First-principles data

rock salt yttrium monoarsenide by MACE-MPA-0 (machine-learned potential) (remark: without LO-TO splitting) → ω_max(Γ) 165 cm-1
MoPtS4 (P-6m2, No. 187) by DFT-LDA → DOS near E_F (about ±0.2 eV) 0.540 states/eV per atom
La5O9Y (R3, No. 146) by SevenNet-0 (machine-learned potential) → V/N 16 Å³ per atom
Cs2InTiH6 (Fm-3m) by MACE-MPA-0 (machine-learned potential) → bulk modulus K 23 GPa
ordered Mg0.5Zn0.5O (C2/m, No. 12), +1% uniaxial strain along [010] by DFT (PBEsol) (remark: without LO-TO splitting) → ω_max(Γ) 565 cm-1
Sn2WMoS8 (Pmm2) by DFT (PBEsol) → DOS near E_F (about ±0.4 eV) 0.327 states/eV per atom
Fe2NiPt (Cmmm, No. 65) by EAM (force field) → wavenumber of the lowest-lying optical phonon at the Brillouin zone centre (negative if imaginary) 89.59 cm-1
Ni2PdSi8Ti (Cmmm, No. 65) by DFT (PBE) → DOS near E_F (about ±0.4 eV) 0.426 states/eV per atom
CoNi2Si6 (Immm, No. 71), -2.4% biaxial strain in the (001) plane by GFN1-xTB (tight binding) → E(ε) − E(0) 7.964 meV/atom, mean in-plane stress σ_∥ (positive = tensile) -3.855 GPa
ScZr3 (Pm-3m, No. 221) by r2SCAN meta-GGA (remark: doubtful) → Fermi-level density of states 1.582 states/eV per atom
PbV2SnO6 (Fm-3m) by DFT-LDA → DOS near E_F (about ±0.2 eV) 0.349 states/eV per atom, spin polarization P close to the Fermi level 9.73 %, highest spin moment of any atom 0.313 μ_B
KSn2 (Fd-3m, No. 227) by DFT (PBE) → bulk modulus K 26 GPa
CdGaInO4 (R3m, No. 160), at 7.5 GPa by r²SCAN+rVV10 → V/N 12 Å³ per atom
Ga5AlAs6 (Cm) by DFT (PBE) → theoretical density 4.812 g/cm3, average distance from each atom to its closest neighbor 2.484 Å, length of lattice vector a 15.08 Å, lattice parameter b 4.054 Å, c-axis lattice parameter 9.684 Å, β angle of the conventional unit cell 105.9 degrees
LaO6Y3 (R-3, No. 148), R3 order with 12% unlike pairs by MACE-MPA-0 (machine-learned potential) → E_f -3.6 eV/atom
S4Se4W3Zr (P3m1, No. 156) by PET-OMAD-S (machine-learned potential) (remark: doubtful: it includes the strain energy of another functional's geometry) → E_f -0.8 eV/atom
ordered Ba0.25Sr0.75F2 (R-3m, No. 166) by WC → conduction-band effective mass 0.50 m0
ordered Ge0.5Si0.5O2 (C2, No. 5), -3% biaxial strain in the (001) plane by HSE06 hybrid DFT → computed bandgap 6.3 eV
cubic Laves phase Be2Ta, at 6 GPa by PET-OMAD-S (machine-learned potential) → wavenumber of the lowest-lying optical phonon at the Brillouin zone centre (negative if imaginary) 168.6 cm-1
HfO4Sn (P4/mmm, No. 123) by GW (G0W0 from PBE) → computed bandgap 1.9 eV
Ba3HfO9Ti2 (Amm2, No. 38) by MACE-MPA-0+D3(BJ) (machine-learned potential) → bulk modulus K 130 GPa
ScInN2 (R-3m), +4.5% uniaxial strain along [1-100] by DFT (PBE) → length of lattice vector a 3.388 Å, c-axis lattice parameter 15.66 Å, theoretical density 6.186 g/cm3, average distance from each atom to its closest neighbor 2.274 Å, shortest N–neighbor distance in the first coordination shell 2.257 Å, maximum first-shell bond length around nitrogen 2.459 Å
TiTa4NbC6 (Cm), -3% uniaxial strain along [010] by DFT (PBE) → DOS near E_F (about ±0.4 eV) 0.315 states/eV per atom, E(ε) − E(0) 16.42 meV/atom, σ_uniaxial (tensile > 0) -15.86 GPa
Ag4O4SnSr (C2, No. 5) by DFT (PBE) → E_f -0.9 eV/atom
CrIrO4 (Cmmm, No. 65) by DFT (PBE) (remark: not the ground state) → DOS near E_F (about ±0.4 eV) 0.468 states/eV per atom, highest spin moment of any atom 1.676 μ_B
CuNbO3 (R-3c, No. 167), -2% uniaxial strain along [11-20] by DFT (PBE) → V/N 11 Å³ per atom [expt.: unstrained CuNbO3 (C2/m): volume 13.54 Å³/atom (diffraction)]
ordered InSe0.5S0.5 (R3m, No. 160) by GW (G0W0 from PBE) → computed bandgap 1.2 eV
CuS3Ta (Pnma, No. 62) by DFT (PBEsol) → conduction-band effective mass 0.79 m0
Ru2TaTi (P4/mmm, No. 123) by PET-MAD-S 1.6 (machine-learned potential) → V/N 15 Å³ per atom
half-Heusler PdSnZr, -1.5% biaxial strain in the (111) plane by HSE06 hybrid DFT → computed direct gap E_g,dir 1.330 eV
Co2IrRh (Cm, No. 8), -1% uniaxial strain along [010] by WC → DOS near E_F (about ±0.2 eV) 1.439 states/eV per atom, mean carrier speed at the Fermi energy 3.086 10⁵ m/s, spin polarization P close to the Fermi level -2.11 %, highest spin moment of any atom 1.137 μ_B
cubic BaZrO3 (Pm-3m), started as R3m by HSE06@PBE → computed bandgap 5.0 eV [expt.: band gap 4.97 eV (powder, 295 K, diffuse reflectance)]